Relaxed structures from a DFT study of Ir on Ge's site in GeO2 (P3121)

They can include metastable forms and reference structures, such as a clean host or a free molecule. Learned potentials proposed many of the starting structures, and made any amorphous part.

A periodic cell (23 Ge, 1 Ir and 48 O atoms, net moment 1 μB), relaxed in DD-RSH-CAM with forces of up to 0.13 eV/Å left:
72
Lattice="-4.9875 -8.6387 0 -9.9751 0 0 0 0 -11.3487" pbc="T T T"
Ge -11.098 -2.006 -11.332
O -6.688 -0.407 -11.079
O -9.25 -4.813 -10.779
O -1.727 -0.498 -10.79
O -4.228 -4.874 -10.744
O -13.831 -7.658 -10.298
O -6.167 -2.989 -10.063
O -8.694 -7.387 -10.02
O -11.253 -3.099 -10.009
Ge -7.668 -8.637 -9.452
Ge -5.219 -4.302 -9.468
Ir -7.486 -0.029 -9.452
Ge -10.216 -4.341 -9.439
O -6.256 -5.544 -8.897
O -3.704 -1.256 -8.895
O -11.173 -5.648 -8.847
O -8.864 -0.974 -8.559
O -9.223 -3.773 -8.162
O -6.735 -8.134 -8.103
O -4.259 -3.827 -8.125
O -11.659 -8.247 -7.848
Ge -6.116 -6.629 -7.567
Ge -3.642 -2.333 -7.56
Ge -11.059 -6.662 -7.458
Ge -8.664 -2.298 -7.483
O -4.486 -6.813 -7.066
O -9.431 -6.839 -6.981
O -7.029 -2.569 -7.023
O -2.043 -2.579 -6.991
O -11.974 -6.041 -6.151
O -6.955 -6.033 -6.183
O -4.54 -1.706 -6.236
O -9.512 -1.891 -6.049
Ge -3.633 -6.276 -5.674
Ge -6.144 -1.952 -5.685
Ge -8.559 -6.244 -5.627
Ge -1.183 -2.013 -5.613
O -9.226 -4.762 -5.093
O -4.231 -4.771 -5.121
O -6.78 -0.474 -5.104
O -1.74 -0.473 -5.11
O -13.75 -7.383 -4.366
O -8.688 -7.344 -4.316
O -11.293 -3.094 -4.282
O -6.206 -3.025 -4.347
Ge -7.697 -8.631 -3.779
Ge -10.222 -4.328 -3.758
Ge -5.22 -4.308 -3.798
Ge -7.757 -0.001 -3.775
O -6.276 -5.55 -3.265
O -3.692 -1.292 -3.253
O -11.201 -5.616 -3.207
O -8.767 -1.246 -3.167
O -11.738 -8.177 -2.465
O -4.222 -3.873 -2.465
O -6.741 -8.154 -2.438
O -9.226 -3.864 -2.439
Ge -11.122 -6.695 -1.875
Ge -6.158 -6.626 -1.93
Ge -8.619 -2.368 -1.875
Ge -3.559 -2.387 -1.939
O -4.52 -6.786 -1.475
O -6.983 -2.62 -1.41
O -1.956 -2.59 -1.375
O -9.514 -6.926 -1.331
O -7.024 -6.048 -0.56
O -4.439 -1.79 -0.589
O -12.007 -6.087 -0.532
O -9.461 -1.84 -0.472
Ge -13.635 -6.356 -0.054
Ge -6.064 -1.984 -0.113
Ge -8.625 -6.303 0

A periodic cell (23 Ge, 1 Ir and 48 O atoms, charge -1, net moment 2 μB), relaxed in DD-RSH-CAM with forces of up to 0.14 eV/Å left:
72
Lattice="-4.9875 -8.6387 0 -9.9751 0 0 0 0 -11.3487" pbc="T T T"
Ge -8.623 -6.302 -11.345
Ge -11.109 -2.036 -11.331
O -6.371 -0.22 -10.949
O -9.257 -4.819 -10.773
O -1.748 -0.524 -10.812
O -4.253 -4.93 -10.74
O -14.009 -7.793 -10.478
O -6.154 -2.973 -10.083
O -8.641 -7.367 -10.008
O -11.276 -3.135 -10.018
Ge -5.236 -4.297 -9.491
Ir -7.608 -0.017 -9.454
Ge -2.664 -0.009 -9.456
Ge -10.225 -4.361 -9.421
O -6.29 -5.52 -8.894
O -3.648 -1.297 -8.911
O -11.149 -5.681 -8.83
O -9.025 -0.862 -8.42
O -9.238 -3.73 -8.175
O -6.744 -8.129 -8.096
O -4.269 -3.841 -8.138
O -11.349 -8.439 -7.968
Ge -6.126 -6.619 -7.579
Ge -3.635 -2.357 -7.569
Ge -10.994 -6.831 -7.538
Ge -8.718 -2.238 -7.48
O -4.489 -6.797 -7.108
O -9.361 -6.801 -7.012
O -7.079 -2.565 -7.034
O -2.052 -2.629 -6.957
O -11.933 -6.208 -6.219
O -6.926 -6.036 -6.163
O -4.534 -1.727 -6.248
O -9.519 -1.959 -5.977
Ge -13.567 -6.32 -5.729
Ge -6.155 -1.947 -5.734
Ge -8.544 -6.234 -5.628
Ge -1.194 -2.06 -5.579
O -9.204 -4.768 -5.05
O -4.16 -4.806 -5.146
O -6.773 -0.485 -5.098
O -1.763 -0.516 -5.102
O -13.759 -7.412 -4.41
O -6.175 -3.04 -4.405
O -8.7 -7.36 -4.337
O -11.29 -3.126 -4.234
Ge -5.189 -4.322 -3.857
Ge -7.762 -0.008 -3.781
Ge -2.731 -0.006 -3.784
Ge -10.181 -4.331 -3.704
O -6.294 -5.527 -3.324
O -11.165 -5.614 -3.157
O -3.706 -1.296 -3.233
O -8.769 -1.244 -3.15
O -11.757 -8.171 -2.468
O -6.754 -8.136 -2.464
O -4.21 -3.885 -2.513
O -9.148 -3.849 -2.418
Ge -6.177 -6.596 -1.982
Ge -3.551 -2.417 -1.938
Ge -11.142 -6.709 -1.83
Ge -8.576 -2.338 -1.833
O -4.529 -6.711 -1.579
O -1.934 -2.616 -1.399
O -9.519 -6.928 -1.32
O -6.941 -2.455 -1.345
O -7.038 -6.028 -0.604
O -4.371 -1.845 -0.556
O -12.064 -6.095 -0.527
O -9.47 -1.863 -0.451
Ge -3.727 -6.424 -0.078
Ge -6.004 -1.826 -0.028

A periodic cell (23 Ge, 1 Ir and 48 O atoms, charge -2, net moment 1 μB), relaxed in DD-RSH-CAM with forces of up to 0.36 eV/Å left:
72
Lattice="-4.9875 -8.6387 0 -9.9751 0 0 0 0 -11.3487" pbc="T T T"
Ge -13.599 -6.367 -11.263
Ge -8.627 -6.185 -11.344
Ge -1.147 -1.89 -11.345
Ge -6.167 -1.852 -11.228
O -1.816 -0.386 -10.861
O -4.28 -4.832 -10.819
O -9.193 -4.667 -10.8
O -6.488 -0.301 -10.57
O -13.681 -7.43 -9.958
O -8.705 -7.275 -10.017
O -6.173 -3.025 -9.969
O -11.168 -2.928 -9.998
Ge -7.745 -8.595 -9.494
Ge -5.201 -4.335 -9.469
Ge -10.141 -4.187 -9.414
O -8.607 -1.629 -9.224
Ir -12.458 -8.593 -8.958
O -11.227 -5.423 -8.992
O -3.729 -1.262 -8.958
O -6.222 -5.591 -8.902
O -6.752 -8.179 -8.16
O -4.198 -3.868 -8.158
O -9.217 -3.867 -8.029
Ge -11.232 -6.787 -7.907
Ge -6.17 -6.677 -7.57
Ge -8.444 -2.315 -7.631
Ge -3.653 -2.339 -7.61
O -7.299 -0.769 -7.351
O -9.608 -6.926 -7.185
O -4.581 -6.92 -6.995
O -2.067 -2.556 -7.021
O -7.117 -3.073 -6.722
O -11.994 -6.143 -6.41
O -7.117 -6.146 -6.254
O -9.502 -1.709 -6.335
O -4.612 -1.725 -6.342
Ge -8.769 -6.348 -5.816
Ge -13.543 -6.31 -5.743
Ge -11.062 -1.958 -5.742
Ge -6.207 -1.998 -5.734
O -9.277 -4.857 -5.14
O -4.163 -4.809 -5.144
O -1.732 -0.478 -5.139
O -6.549 -0.503 -4.943
O -8.789 -7.429 -4.457
O -13.612 -7.358 -4.374
O -11.153 -3.02 -4.379
O -6.065 -2.979 -4.281
Ge -12.633 -8.625 -3.764
Ge -7.727 -8.621 -3.841
Ge -10.183 -4.308 -3.807
Ge -5.127 -4.304 -3.81
O -8.675 -1.259 -3.261
O -6.132 -5.571 -3.231
O -11.213 -5.542 -3.201
O -3.697 -1.252 -3.208
O -6.769 -8.098 -2.506
O -4.16 -3.858 -2.455
O -9.187 -3.82 -2.483
O -11.757 -8.119 -2.37
Ge -11.142 -6.608 -1.854
Ge -6.104 -6.642 -1.892
Ge -8.631 -2.301 -1.899
Ge -3.659 -2.329 -1.869
O -4.532 -6.936 -1.287
O -9.522 -6.804 -1.329
O -2.063 -2.557 -1.294
O -7.071 -2.457 -1.222
O -9.59 -1.607 -0.675
O -7.026 -6.004 -0.585
O -4.579 -1.723 -0.557
O -12.038 -6.004 -0.538

A periodic cell (23 Ge, 1 Ir and 48 O atoms, charge -3), relaxed in DD-RSH-CAM with forces of up to 0.17 eV/Å left:
72
Lattice="-4.9875 -8.6387 0 -9.9751 0 0 0 0 -11.3487" pbc="T T T"
Ge -1.146 -1.902 -11.344
Ge -13.576 -6.408 -11.233
Ge -6.211 -1.774 -11.23
O -4.29 -4.852 -10.853
O -1.791 -0.387 -10.86
O -9.198 -4.678 -10.802
O -6.688 -0.247 -10.687
O -8.68 -7.276 -10.033
O -6.144 -2.983 -9.993
O -11.166 -2.948 -10.004
O -13.668 -7.419 -9.908
Ge -7.714 -8.582 -9.493
Ge -5.194 -4.313 -9.513
Ge -10.153 -4.217 -9.408
O -8.622 -1.661 -9.129
O -11.241 -5.452 -9
O -3.694 -1.25 -8.967
O -6.225 -5.552 -8.911
Ir -7.451 -0.006 -8.846
O -6.726 -8.146 -8.167
O -4.174 -3.859 -8.207
O -9.232 -3.953 -8.015
Ge -11.249 -6.831 -7.912
Ge -6.153 -6.636 -7.58
Ge -8.432 -2.417 -7.591
Ge -3.653 -2.336 -7.624
O -9.606 -6.925 -7.185
O -7.23 -0.93 -7.225
O -4.585 -6.88 -6.967
O -2.065 -2.553 -7.031
O -7.11 -3.202 -6.705
O -11.977 -6.123 -6.401
O -4.612 -1.74 -6.359
O -7.112 -6.145 -6.256
O -9.489 -1.817 -6.273
Ge -8.767 -6.331 -5.831
Ge -6.267 -1.93 -5.849
Ge -13.523 -6.286 -5.731
Ge -11.072 -1.992 -5.73
O -9.279 -4.848 -5.136
O -4.137 -4.785 -5.125
O -1.721 -0.495 -5.138
O -6.472 -0.485 -4.873
O -8.759 -7.4 -4.458
O -13.601 -7.362 -4.38
O -11.203 -3.052 -4.366
O -6.091 -2.931 -4.346
Ge -12.614 -8.621 -3.759
Ge -7.71 -8.604 -3.847
Ge -10.201 -4.323 -3.805
Ge -5.158 -4.239 -3.849
O -6.122 -5.541 -3.25
O -8.671 -1.255 -3.266
O -11.202 -5.582 -3.212
O -3.686 -1.222 -3.204
O -6.743 -8.075 -2.521
O -9.214 -3.816 -2.482
O -4.205 -3.808 -2.472
O -11.786 -8.12 -2.332
Ge -6.072 -6.614 -1.91
Ge -8.621 -2.303 -1.907
Ge -3.69 -2.296 -1.861
Ge -11.152 -6.617 -1.833
O -4.513 -6.927 -1.294
O -9.522 -6.808 -1.333
O -2.095 -2.543 -1.282
O -7.071 -2.49 -1.225
O -9.596 -1.621 -0.687
O -12.042 -5.953 -0.55
O -7.024 -5.993 -0.611
O -4.61 -1.66 -0.569
Ge -8.618 -6.184 -0.009

A periodic cell (23 Ge, 1 Ir and 48 O atoms, charge -1), relaxed in DD-RSH-CAM:
72
Lattice="-4.9875 -8.6387 0 -9.9751 0 0 0 0 -11.3487" pbc="T T T"
Ge -1.263 -2.103 -11.294
Ge -6.331 -1.657 -11.179
O -4.395 -4.472 -11.025
O -9.243 -4.801 -10.758
O -1.775 -0.553 -10.782
O -6.954 -0.128 -10.757
O -4.085 -6.948 -10.19
O -8.629 -7.336 -9.99
O -11.253 -3.175 -9.944
O -6.225 -2.796 -9.877
Ge -5.225 -4.137 -9.549
Ge -7.639 -8.611 -9.44
Ge -10.201 -4.418 -9.37
Ir -12.986 -8.176 -9.2
O -6.212 -5.411 -8.923
O -8.537 -1.367 -8.898
O -11.083 -5.795 -8.836
O -3.65 -1.197 -8.804
O -6.564 -8.1 -8.208
O -4.14 -3.827 -8.242
O -9.23 -3.895 -8.059
O -11.539 -8.476 -7.836
Ge -5.982 -6.579 -7.691
Ge -8.524 -2.392 -7.568
Ge -3.571 -2.363 -7.556
Ge -10.956 -6.912 -7.497
O -4.321 -6.866 -7.238
O -9.306 -6.941 -7.002
O -1.97 -2.638 -7.009
O -6.972 -2.753 -6.921
O -11.858 -6.15 -6.201
O -6.8 -6.125 -6.239
O -9.43 -1.777 -6.212
O -4.46 -1.826 -6.19
Ge -13.493 -6.354 -5.759
Ge -8.413 -6.331 -5.674
Ge -11.027 -2.057 -5.677
Ge -6.085 -2.006 -5.673
O -4.176 -4.89 -5.132
O -9.022 -4.833 -5.102
O -1.73 -0.598 -5.088
O -6.641 -0.525 -5.021
O -13.732 -7.503 -4.505
O -11.097 -3.162 -4.367
O -8.582 -7.408 -4.345
O -6.164 -3.085 -4.339
Ge -10.067 -4.41 -3.809
Ge -5.204 -4.394 -3.832
Ge -7.735 -0.057 -3.789
Ge -2.707 -0.116 -3.764
O -6.308 -5.633 -3.376
O -11.079 -5.695 -3.308
O -8.735 -1.326 -3.221
O -3.766 -1.317 -3.176
O -6.723 -8.237 -2.441
O -11.862 -8.135 -2.412
O -9.162 -3.919 -2.431
O -4.353 -3.873 -2.429
Ge -6.209 -6.666 -2.004
Ge -11.189 -6.654 -1.884
Ge -8.671 -2.375 -1.851
Ge -3.854 -2.35 -1.785
O -4.556 -6.696 -1.58
O -9.623 -6.952 -1.254
O -2.271 -2.676 -1.205
O -7.119 -2.46 -1.162
O -7.091 -6.057 -0.662
O -12.109 -5.835 -0.692
O -9.694 -1.829 -0.603
O -4.732 -1.564 -0.539
Ge -3.776 -6.004 -0.207
Ge -8.657 -6.294 0

A periodic cell (23 Ge, 1 Ir and 48 O atoms, charge -2, net moment 3 μB), relaxed in DD-RSH-CAM with forces of up to 0.15 eV/Å left:
72
Lattice="-4.9875 -8.6387 0 -9.9751 0 0 0 0 -11.3487" pbc="T T T"
Ge -13.597 -6.298 -11.306
Ge -11.049 -1.938 -11.338
Ge -6.112 -1.874 -11.3
O -1.751 -0.434 -10.863
O -9.247 -4.758 -10.812
O -4.251 -4.761 -10.835
O -6.617 -0.376 -10.718
O -8.697 -7.352 -10.049
O -13.712 -7.331 -9.985
O -11.159 -2.992 -10.003
O -6.22 -3.045 -10.028
Ge -5.211 -4.313 -9.49
Ge -2.714 -0.002 -9.511
Ge -10.14 -4.249 -9.408
Ir -12.582 -8.542 -8.96
O -3.696 -1.288 -8.954
O -6.216 -5.582 -8.918
O -11.22 -5.455 -8.885
O -8.957 -1.28 -8.901
O -6.751 -8.173 -8.169
O -9.08 -3.84 -8.152
O -4.229 -3.85 -8.157
Ge -11.325 -6.783 -7.755
O -6.958 -1.098 -7.652
Ge -6.187 -6.665 -7.586
Ge -8.409 -2.313 -7.56
Ge -3.633 -2.344 -7.592
O -9.691 -6.987 -7.116
O -4.612 -6.893 -6.963
O -2.029 -2.559 -7.029
O -7.214 -3.146 -6.518
O -7.164 -6.161 -6.279
O -12.062 -6.092 -6.302
O -4.563 -1.768 -6.284
O -9.451 -1.727 -6.24
Ge -8.797 -6.365 -5.797
Ge -6.205 -1.974 -5.769
Ge -3.658 -6.27 -5.675
Ge -11.047 -1.949 -5.734
O -9.333 -4.865 -5.172
O -1.728 -0.461 -5.161
O -4.261 -4.76 -5.133
O -6.728 -0.444 -5.13
O -8.79 -7.429 -4.43
O -11.173 -3.007 -4.368
O -13.691 -7.333 -4.32
O -6.012 -2.803 -4.209
Ge -12.675 -8.622 -3.807
Ge -7.698 -8.611 -3.841
Ge -10.196 -4.299 -3.814
Ge -5.164 -4.2 -3.777
O -11.215 -5.538 -3.207
O -6.193 -5.456 -3.207
O -8.689 -1.248 -3.231
O -3.642 -1.245 -3.186
O -11.717 -8.138 -2.459
O -6.718 -8.057 -2.541
O -4.11 -3.856 -2.457
O -9.165 -3.833 -2.511
Ge -11.132 -6.637 -1.888
Ge -6.105 -6.584 -1.917
Ge -8.565 -2.336 -1.91
Ge -3.576 -2.34 -1.866
O -9.512 -6.854 -1.365
O -4.52 -6.852 -1.336
O -1.964 -2.56 -1.326
O -6.977 -2.532 -1.312
O -12.011 -6.022 -0.561
O -7.029 -6.027 -0.576
O -9.468 -1.722 -0.59
O -4.484 -1.764 -0.534
Ge -8.634 -6.25 -0.016

A periodic cell (23 Ge, 1 Ir and 48 O atoms, net moment 3 μB), relaxed in DD-RSH-CAM with forces of up to 0.17 eV/Å left:
72
Lattice="-4.9875 -8.6387 0 -9.9751 0 0 0 0 -11.3487" pbc="T T T"
Ge -8.628 -6.292 -11.339
Ge -11.128 -2.012 -11.337
O -9.26 -4.801 -10.78
O -1.739 -0.497 -10.796
O -6.385 -0.259 -10.84
O -4.244 -4.943 -10.712
O -13.905 -7.835 -10.546
O -6.162 -2.987 -10.06
O -8.668 -7.359 -10
O -11.278 -3.098 -10.008
Ge -5.239 -4.311 -9.463
Ir -7.632 -0.008 -9.451
Ge -2.687 -0.001 -9.452
Ge -10.23 -4.332 -9.44
O -6.288 -5.545 -8.895
O -3.677 -1.287 -8.91
O -11.157 -5.653 -8.844
O -8.916 -0.807 -8.345
O -9.232 -3.7 -8.194
O -11.366 -8.387 -8.067
O -6.736 -8.141 -8.103
O -4.272 -3.841 -8.122
Ge -6.144 -6.627 -7.563
Ge -3.641 -2.348 -7.566
Ge -11.001 -6.774 -7.538
Ge -8.703 -2.263 -7.431
O -4.502 -6.804 -7.098
O -9.383 -6.831 -7.004
O -7.063 -2.554 -7.013
O -2.051 -2.606 -6.97
O -11.959 -6.209 -6.227
O -6.954 -6.029 -6.166
O -4.537 -1.714 -6.244
O -9.537 -1.919 -5.98
Ge -13.591 -6.312 -5.712
Ge -6.14 -1.952 -5.693
Ge -8.566 -6.235 -5.62
Ge -1.218 -2.033 -5.579
O -9.227 -4.752 -5.082
O -4.18 -4.799 -5.131
O -6.779 -0.477 -5.106
O -1.782 -0.489 -5.104
O -13.758 -7.402 -4.394
O -6.179 -3.033 -4.364
O -8.721 -7.344 -4.319
O -11.304 -3.105 -4.241
Ge -7.739 -8.637 -3.779
Ge -5.198 -4.327 -3.828
Ge -7.758 -0.001 -3.776
Ge -10.192 -4.311 -3.726
O -6.306 -5.535 -3.311
O -11.171 -5.606 -3.188
O -3.726 -1.297 -3.244
O -8.771 -1.235 -3.153
O -11.757 -8.167 -2.453
O -4.232 -3.887 -2.472
O -6.778 -8.145 -2.449
O -9.17 -3.84 -2.426
Ge -6.202 -6.606 -1.973
Ge -11.126 -6.691 -1.862
Ge -3.573 -2.401 -1.938
Ge -8.602 -2.33 -1.84
O -4.548 -6.735 -1.568
O -1.962 -2.605 -1.388
O -9.52 -6.923 -1.316
O -6.969 -2.442 -1.328
O -7.036 -6.03 -0.582
O -4.395 -1.801 -0.558
O -12.048 -6.096 -0.538
O -9.484 -1.844 -0.45
Ge -3.714 -6.384 -0.118
Ge -6.011 -1.871 -0.02

A periodic cell (24 Ge and 48 O atoms), relaxed in HSE06 with forces of up to 0.33 eV/Å left:
72
Lattice="-4.9875 -8.6387 0 -9.9751 0 0 0 0 -11.3487" pbc="T T T"
Ge -13.582 -6.287 -11.335
Ge -8.594 -6.295 -11.332
Ge -11.105 -1.984 -11.336
Ge -6.104 -1.98 -11.335
O -9.185 -4.754 -10.793
O -4.227 -4.752 -10.814
O -6.717 -0.444 -10.805
O -1.738 -0.447 -10.803
O -13.707 -7.353 -9.966
O -8.758 -7.381 -9.98
O -11.261 -3.072 -9.985
O -6.256 -3.06 -9.976
Ge -5.229 -4.356 -9.446
Ge -10.211 -4.345 -9.446
Ge -7.712 -0.026 -9.438
Ge -2.747 -0.037 -9.441
O -11.219 -5.664 -8.934
O -6.236 -5.679 -8.946
O -8.748 -1.318 -8.914
O -3.773 -1.343 -8.93
O -6.766 -8.254 -8.055
O -11.721 -8.25 -8.059
O -9.245 -3.911 -8.064
O -4.267 -3.935 -8.054
Ge -6.127 -6.72 -7.552
Ge -11.103 -6.709 -7.546
Ge -8.62 -2.382 -7.549
Ge -3.639 -2.395 -7.547
O -9.471 -6.962 -7.013
O -4.493 -6.973 -7.021
O -6.973 -2.622 -7.032
O -1.996 -2.619 -7.036
O -11.975 -6.046 -6.191
O -6.98 -6.03 -6.197
O -9.471 -1.744 -6.165
O -4.482 -1.74 -6.169
Ge -8.613 -6.281 -5.657
Ge -3.636 -6.293 -5.665
Ge -6.126 -1.972 -5.654
Ge -1.142 -1.963 -5.665
O -4.26 -4.754 -5.156
O -9.246 -4.743 -5.148
O -6.752 -0.435 -5.139
O -1.752 -0.423 -5.145
O -13.732 -7.339 -4.276
O -8.73 -7.33 -4.268
O -11.254 -3.02 -4.286
O -6.264 -3.034 -4.28
Ge -10.222 -4.32 -3.774
Ge -5.235 -4.342 -3.772
Ge -7.724 -0.007 -3.757
Ge -2.734 -0.011 -3.763
O -11.239 -5.626 -3.252
O -3.766 -1.312 -3.253
O -6.242 -5.654 -3.247
O -8.759 -1.292 -3.22
O -6.728 -8.254 -2.386
O -11.698 -8.23 -2.403
O -9.22 -3.914 -2.408
O -4.235 -3.925 -2.408
Ge -11.09 -6.69 -1.882
Ge -6.101 -6.717 -1.873
Ge -8.606 -2.382 -1.869
Ge -3.616 -2.387 -1.888
O -4.46 -6.952 -1.354
O -9.45 -6.92 -1.365
O -6.959 -2.607 -1.369
O -1.969 -2.615 -1.381
O -6.952 -6.068 -0.499
O -11.946 -6.036 -0.512
O -9.456 -1.763 -0.48
O -4.462 -1.753 -0.5

A periodic cell (24 Ge and 48 O atoms), relaxed in DD-RSH-CAM with forces of up to 0.22 eV/Å left:
72
Lattice="-4.9875 -8.6387 0 -9.9751 0 0 0 0 -11.3487" pbc="T T T"
Ge -13.593 -6.306 -11.328
Ge -8.606 -6.307 -11.33
Ge -11.106 -1.996 -11.327
Ge -6.109 -1.992 -11.332
O -9.195 -4.804 -10.757
O -4.225 -4.804 -10.77
O -6.71 -0.486 -10.773
O -1.728 -0.493 -10.764
O -13.677 -7.387 -9.995
O -8.713 -7.406 -10.013
O -11.214 -3.095 -10.011
O -6.213 -3.072 -9.998
Ge -10.198 -4.35 -9.44
Ge -5.212 -4.345 -9.44
Ge -7.697 -0.031 -9.442
Ge -2.722 -0.031 -9.441
O -11.193 -5.634 -8.895
O -6.204 -5.635 -8.902
O -8.696 -1.311 -8.896
O -3.718 -1.315 -8.899
O -11.725 -8.208 -8.092
O -6.762 -8.195 -8.089
O -9.251 -3.872 -8.089
O -4.262 -3.879 -8.084
Ge -11.126 -6.697 -7.548
Ge -6.141 -6.692 -7.548
Ge -8.632 -2.368 -7.544
Ge -3.651 -2.372 -7.545
O -9.522 -6.921 -6.982
O -4.541 -6.935 -6.983
O -7.033 -2.621 -6.969
O -2.048 -2.596 -6.983
O -12.022 -6.074 -6.22
O -7.028 -6.056 -6.221
O -9.526 -1.729 -6.23
O -4.543 -1.738 -6.219
Ge -8.629 -6.294 -5.656
Ge -3.649 -6.3 -5.659
Ge -1.149 -1.967 -5.661
Ge -6.141 -1.978 -5.649
O -9.229 -4.785 -5.108
O -4.259 -4.791 -5.121
O -6.765 -0.476 -5.113
O -1.751 -0.463 -5.105
O -13.696 -7.353 -4.302
O -8.701 -7.359 -4.309
O -11.192 -3.034 -4.316
O -6.201 -3.033 -4.294
Ge -12.697 -8.636 -3.759
Ge -10.192 -4.312 -3.766
Ge -5.207 -4.325 -3.764
Ge -2.716 0 -3.76
O -11.197 -5.581 -3.207
O -6.207 -5.601 -3.207
O -8.716 -1.26 -3.186
O -3.714 -1.28 -3.208
O -11.697 -8.173 -2.441
O -6.727 -8.181 -2.422
O -9.209 -3.857 -2.433
O -4.215 -3.872 -2.436
Ge -11.103 -6.668 -1.879
Ge -6.112 -6.679 -1.871
Ge -8.61 -2.355 -1.866
Ge -3.616 -2.366 -1.879
O -9.494 -6.886 -1.333
O -4.503 -6.904 -1.327
O -6.998 -2.579 -1.332
O -2.004 -2.583 -1.338
O -11.99 -6.07 -0.535
O -6.997 -6.083 -0.524
O -9.49 -1.776 -0.507
O -4.499 -1.775 -0.528

A periodic cell (23 Ge, 1 Ir and 48 O atoms, net moment 3 μB), relaxed in HSE06 with forces of up to 0.24 eV/Å left:
72
Lattice="-4.9875 -8.6387 0 -9.9751 0 0 0 0 -11.3487" pbc="T T T"
Ge -8.615 -6.278 -11.339
Ge -11.118 -1.996 -11.334
O -6.381 -0.203 -10.852
O -4.246 -4.876 -10.751
O -9.264 -4.758 -10.812
O -1.738 -0.446 -10.831
O -13.943 -7.816 -10.53
O -8.706 -7.332 -9.963
O -11.318 -3.078 -9.979
O -6.209 -2.949 -10.025
Ge -5.263 -4.299 -9.465
Ir -7.648 -0.009 -9.451
Ge -2.702 -0.001 -9.452
Ge -10.253 -4.343 -9.439
O -11.202 -5.69 -8.879
O -6.327 -5.565 -8.924
O -3.713 -1.314 -8.946
O -8.955 -0.825 -8.361
O -9.233 -3.767 -8.155
O -11.363 -8.443 -8.056
O -6.734 -8.192 -8.068
O -4.276 -3.884 -8.09
Ge -6.134 -6.644 -7.566
Ge -3.628 -2.363 -7.566
Ge -10.994 -6.799 -7.542
Ge -8.696 -2.291 -7.426
O -4.457 -6.822 -7.141
O -9.339 -6.854 -7.038
O -7.024 -2.578 -7.044
O -2.002 -2.627 -7.002
O -11.914 -6.182 -6.194
O -4.491 -1.692 -6.21
O -6.911 -6.014 -6.136
O -9.495 -1.897 -5.939
Ge -13.58 -6.289 -5.719
Ge -6.13 -1.932 -5.694
Ge -8.559 -6.222 -5.619
Ge -1.207 -2.011 -5.579
O -4.182 -4.744 -5.169
O -9.235 -4.708 -5.114
O -6.785 -0.424 -5.143
O -1.785 -0.436 -5.14
O -13.797 -7.372 -4.372
O -8.766 -7.318 -4.283
O -6.225 -3.006 -4.33
O -11.34 -3.078 -4.213
Ge -7.762 -8.637 -3.779
Ge -5.219 -4.325 -3.832
Ge -7.78 -0.001 -3.777
Ge -10.212 -4.313 -3.722
O -6.343 -5.562 -3.34
O -3.771 -1.324 -3.279
O -11.216 -5.633 -3.221
O -8.809 -1.266 -3.177
O -11.764 -8.22 -2.416
O -6.78 -8.198 -2.413
O -9.173 -3.895 -2.387
O -4.241 -3.93 -2.44
Ge -6.191 -6.629 -1.973
Ge -11.116 -6.711 -1.861
Ge -3.566 -2.415 -1.939
Ge -8.591 -2.353 -1.833
O -4.506 -6.756 -1.608
O -1.919 -2.622 -1.418
O -6.924 -2.468 -1.361
O -9.475 -6.946 -1.349
O -6.988 -6.012 -0.551
O -12.009 -6.072 -0.506
O -4.35 -1.78 -0.524
O -9.44 -1.825 -0.407
Ge -3.706 -6.356 -0.123
Ge -6.003 -1.845 -0.017
